When Pt (Fm-3m) is measured, the volume is 15.08 Å³/atom (diffraction). cubic Pt in Fm-3m was studied in GFN1-xTB (tight binding), where its mean atomic volume equals 17.3 Å3/atom.
In the lab, unstrained K (Im-3m) shows a volume of 71.77 Å³/atom (66 K, diffraction). Within PBEsol, bcc K (+2% uniaxial strain along [110]) is found to have a mean atomic volume of 70.9 Å3/atom.
Within PBEsol, BeSnS2 in P-4m2 is found to have a mean atomic volume of 20.9 Å3/atom.
Measurements on Al (Fm-3m) find a volume of 16.41 Å³/atom (diffraction). Within PBE, alpha-Al is found to have a mean atomic volume of 16.4 Å3/atom.
In the lab, TiCaO3 (Pnma) shows a volume of 11.17 Å³/atom (298 K, diffraction). Within PET-OMAD-S (machine-learned potential), rhombohedral TiCaO3 in R-3 is found to have a mean atomic volume of 11.9 Å3/atom.
orthorhombic ordered Ge0.25Si0.75 in Fmm2 was studied in PBEsol, where its mean atomic volume equals 21.8 Å3/atom.
Within PBEsol, orthorhombic ScZrN2 in Pmmn (2 + 2 superlattice) is found to have a mean atomic volume of 11.4 Å3/atom.
In experiments on unstrained SrS (Fm-3m), the volume is 27.14 Å³/atom (diffraction). rock-salt SrS (-1.5% biaxial strain in the (001) plane) was studied in SevenNet-0 (machine-learned potential), where its mean atomic volume equals 27.3 Å3/atom.